When ZnSiO3 (No. 127) is calculated with r2SCAN+rVV10, the magnetization M is 0.0 μ_B/atom.
When TeSeO4 (No. 4) is calculated with r2SCAN+rVV10, the average volume per atom is 14 Å3/atom. In the lab, TeSeO4 (P1) shows a volume of 15.14 Å³/atom (diffraction).
We ran r²SCAN on K2Os2O9 (No. 15) (remark: the crystal is unstable) and found that its reaction energy for O2 evolution is 0.23 eV per molecule.
When Cs3AsSe3 (No. 198) is calculated with HSE06, the calculated smallest direct band-gap energy E_g,dir is 2.89 eV and the calculated band gap in the presence of spin-orbit coupling is 2.83 eV.